SnHfZn2O6 (R3, No. 146), +1% uniaxial deformation along [11-20], cell otherwise fixed; HSE06@PBE; computed band gap 4.48 eV
B1 PbSe; GW (G0W0 from PBEsol); computed band gap 0.70 eV; vs measured: band gap 0.28 eV (direct)
Sn3Si5 (C2/c); PET-OMAD-S (machine-learned potential); volume 24.9 Å³/atom
2H-SiGe; DFT-PBE; elastic constant C33 179.3 GPa; elastic constant C44 44.52 GPa; Poisson's ratio (Hill average) 0.199; Vickers hardness (empirical estimate) 8.419 GPa; longitudinal speed of sound in a polycrystal 6.230 km/s; transverse speed of sound in a polycrystal 3.820 km/s
hexagonal FeTe, ε_[0001] = +0.5%, uniaxial; DFT-PBEsol; volume 17.4 Å³/atom; vs measured: unstrained FeTe (P63/mmc): volume 17.67 Å³/atom (diffraction)
Al$_{3}$GaB$_{2}$As$_{6}$ (Cm), biaxial ε$_{∥}$ = -1.5%, (001) plane; DFT (LDA); hole mass (harmonic mean over directions) 0.209 m_e
ZrHf$_{3}$S$_{7}$Se (Cm); PET-OMat-S+D3(BJ) (machine-learned potential); bulk modulus 40 GPa
Sn$_{4}$Ni$_{6}$YGe$_{2}$ (P6/mmm); DFT-PBE; net moment 0.00 μB/atom
Sc$_{2}$YN$_{3}$ (C2/m), ε_[010] = +1.5%, uniaxial; DFT (LDA); longest distance from Sc to its first shell of neighbours 2.299 Å; mean transverse strain -0.300 %
AuCu3-type In$_{3}$Sc (Pm$\bar{3}$m), biaxial ε$_{∥}$ = -0.5%, (111) plane; DFT-PBEsol; volume 22.0 Å³/atom; vs measured: unstrained In3Sc (Pm-3m): volume 22.18 Å³/atom (diffraction)
tetragonal TiPbO$_{3}$, biaxial ε$_{∥}$ = +1.5%, (100) plane; PBEsol+U; volume 12.7 Å³/atom; vs measured: unstrained TiPbO3 (P4mm): volume 12.67 Å³/atom (158 K, diffraction)
SnMgO2, sheet; PW91 (remark: doubtful); electron affinity 1.34 eV
PdTe2 (Pbca); rev-vdW-DF2; energy of formation -0.29 eV/atom; vs measured: PdTe2 (P-3m1): formation enthalpy -75.75 kJ/mol (298.15 K, solution calorimetry)
Cu$_{2}$Rb$_{2}$SeTe (P4mm); DFT-PBEsol; lowest optical phonon at the zone centre (negative if imaginary) -46.59 cm⁻¹
Ta2Nb3C5 (P-6m2); PET-OMat-S (machine-learned potential); bulk modulus 271 GPa
rock-salt SrTe (Fm$\bar{3}$m); hybrid DFT (HSE06); computed smallest direct gap 3.244 eV; vs measured: smallest direct gap 3.6 eV (optical spectroscopy)